1. Ba₂MgAl₇ (P-4m2), neutral aluminum vacancy (site 3 of 5), periodic cell with 30 atoms: r²SCAN+SOC density of states within about 0.4 eV of the Fermi level 0.291 states/eV per atom
2. 3R β-CuCNS (R3m), substitutional boron impurity at the carbon site, 1 out of 13: M06-2X (remark: doubtful) calculated widest gap near the Fermi level 3.951 eV, calculated gap between filled and empty levels 3.951 eV, net spin moment of the cell 1 μB [experiment: undoped CuCNS (beta, hexagonal (rhombohedral), R3m): band gap 3.6 eV (powder, UV-visible absorption)]
3. PtAg (P4/nmm), (110) surface, 3.9 Å film: mBEEF (remark: doubtful: it includes the strain energy of another functional's geometry) surface energy 1.43 J/m²
4. body-centered tetragonal elemental gallium: LDA volume 17.1 Å³ per atom [experiment: Ga (Cmcm): volume 18.68 Å³/atom (257 K, diffraction)]
5. Hf₂NiP(010) surface (P2₁/m), 5.3 Å thick: HSE06 calculated band gap 0.00 eV
6. Zr2V3Cr (R-3m), Ti substituting for V, 1 in 12: HSE06 substitution energy 0.30 eV
7. Ga2SeTe2 (Cc): r2SCAN lattice constant a 12.45 Å, lattice constant b 7.106 Å, lattice constant c 7.971 Å
8. Y8Ti (I4/mmm): PET-MAD-S 1.6 (machine-learned potential) lowest optical phonon at the zone centre (negative if imaginary) 75.39 cm⁻¹
9. ruthenium monoboride(010) surface (Immm), 7.4 Å thick: r2SCAN mean distance to the nearest neighbour 1.935 Å, distance between the film's outermost nuclei 6.480 Å, shortest distance between two atoms 1.720 Å
10. TaMoSe₃Te (Cm), two-dimensional crystal, layer count 1: r²SCAN+D3(BJ) energy of formation -0.63 eV per atom
11. Ba₂CdSb₂ (Cmc2₁): r2SCAN hole mass (harmonic mean over directions) 0.280 m_e
12. Ni₂Rh₂Pd (Immm): LDA density of states within about 0.4 eV of the Fermi level 1.777 states/eV per atom, spin polarisation near the Fermi level -3.21 %, largest spin moment on one atom 0.111 μB
13. MoAlN₂(11-20) surface (P3m1), 6.0 Å thick: HSE06 (remark: doubtful: it includes the strain energy of another functional's geometry) surface energy 0.95 J/m²
14. In₄P₃Sb (P1), substitutional lead impurity at the indium site (site 1 of 8), 1 out of 16: MS1 (remark: doubtful: it includes the strain energy of another functional's geometry) substitution energy 1.28 eV
15. Pd₂NiSn₄(11-20) surface (R-3m), 10.5 Å thick: r2SCAN mean distance to the nearest neighbour 2.609 Å, distance between the film's outermost nuclei 8.940 Å, shortest distance between two atoms 2.546 Å
16. CuIrS₂(11-20) surface (R-3m), 14.3 Å thick: HSE06 (remark: doubtful: it includes the strain energy of another functional's geometry) surface energy 1.09 J/m²